[r2SCAN+rVV10, with independent particles] AsTeSe3 [P2_1/m]: 193 nm k value of the film = 1.22, film n at 193 nm = 1.06
[r²SCAN] MgZrO3(10-14) [R-3]: surface energy σ = 1.12 J/m²
[r²SCAN] LaC [I4/mmm]: ρ = 6.13 g/cm^3, energy relative to competing phases = 533 meV/atom, cohesive energy per atom = 5.53 eV atom⁻¹, D(EF) = 0.67 per eV per atom
[r2SCAN+U with the gap of HSE06, with independent particles] Fe2WO6 [Pbcn]: 365 nm k value of the film = 0.24, film n at 365 nm = 3.08
[HSE06] Cu2InAlTe4 [I-4], temperature: 300: κL along the highest-κL direction (BTE, HSE06, 300 K) = 6.73 W/m·K, average lattice thermal conductivity without isotope scattering at 300 K from the Boltzmann transport equation using HSE06 = 6.80 W/m·K, τ_4ph⁻¹/τ_tot⁻¹ for heat-carrying phonons at T = 300 K (HSE06, Boltzmann equation) = 15.0 %, MFP below which phonons contribute 50% of κ_lat at 300 K (HSE06, BTE) = 132.9 nm, phonon thermal conductivity along a at 300 K from the BTE with HSE06 force constants = 6.73 W/m·K, b-axis lattice thermal conductivity at 300 K (HSE06, phonon BTE) = 6.73 W/m·K
[r²SCAN] chalcopyrite MgSiAs2: phononic thermal conductivity κph parallel to the crystallographic a axis at 300 K from the BTE at the r2SCAN level = 20.99 W/m·K, κL along b at 300 K (r2SCAN, phonon BTE) = 20.99 W/m·K, r2SCAN BTE lattice thermal conductivity along c at 300 K = 21.45 W/m·K, phonon mean-free-path at a normalised accumulated thermal conductivity of 0.5 at 300 K (Peierls–Boltzmann equation, r²SCAN) = 231.0 nm, lattice contribution to the thermal conductivity at 300 K (directional average, single isotope per element, r2SCAN + BTE) = 21.38 W/m·K, four-phonon scattering rate of heat-carrying phonons normalized to their total rate at 300 K (Boltzmann equation, r2SCAN functional) = 10.5 %
[r²SCAN] FeCo5Ga4 [R-3m]: B0 = 189 GPa
[PBEsol] La5GaTe4 [I4/m], wavelength: 633, thickness: 10: a* minus b* in the CIE L*a*b* colour space = 14.2
[r2SCANh] Sr4Ti3O10 [I4/mmm]: cell volume per atom = 12.5 Å^3/atom
[r2SCAN+rVV10] Na2ZnGeO4(010) [Pc]: ionization energy = 5.67 eV
[strained cells' levels (r2SCAN, without spin-orbit coupling)] ordered In0.75Al0.25P [I-42m], temperature: 900, bands: hse06, carriers: holes, doping: 19: deformation potential constant for holes = 1.8 eV
[Boltzmann equation in r2SCAN+rVV10] ordered Mg0.5Cd0.5Te0.5Se0.5 [R3m]: relative coherence contribution to the lattice thermal conductivity at 300 K (BTE, r2SCAN) = 0.87 %, lattice thermal conductivity anisotropy ratio κ_max/κ_min at 300 K (BTE, r2SCAN) = 1.27, lattice thermal conductivity along the least conductive direction at 300 K (BTE, r2SCAN) = 5.53 W/m·K, average relative linewidth ⟨Γ/ω⟩ at 300 K from the r2SCAN phonon Boltzmann equation = 1.48 %, Tr(κL)/3 at 300 K from DFT (r2SCAN) and the Boltzmann transport equation = 6.55 W/m·K
[Boltzmann equation in r2SCAN] Ba3Sn2 [P4_32_12]: relative coherence contribution to the lattice thermal conductivity at 300 K (BTE, r2SCAN) = 19.00 %, lattice thermal conductivity anisotropy ratio κ_max/κ_min at 300 K (BTE, r2SCAN) = 1.02, lattice thermal conductivity along the least conductive direction at 300 K (BTE, r2SCAN) = 0.70 W/m·K, average relative linewidth ⟨Γ/ω⟩ at 300 K from the r2SCAN phonon Boltzmann equation = 2.10 %, Tr(κL)/3 at 300 K from DFT (r2SCAN) and the Boltzmann transport equation = 0.72 W/m·K, r²SCAN κl,avg at T = 300 K and grain size d = 50 nm = 0.5 W/m·K
[r²SCAN] NdVO4 [I4_1/amd]: cell volume per atom = 14.5 Å^3/atom [measured: volume 14.39 Å³/atom (diffraction)]
[r²SCAN] CoOs3 [Pm-3m]: enthalpy of formation = 0.25 eV atom⁻¹
[r²SCAN] zinc blende GaAs(331) (remark: may be polar): surface energy σ = 0.98 J/m² [measured: GaAs (F-43m): surface energy 0.76 J/m² (single crystal, (110) face, double cantilever beam)]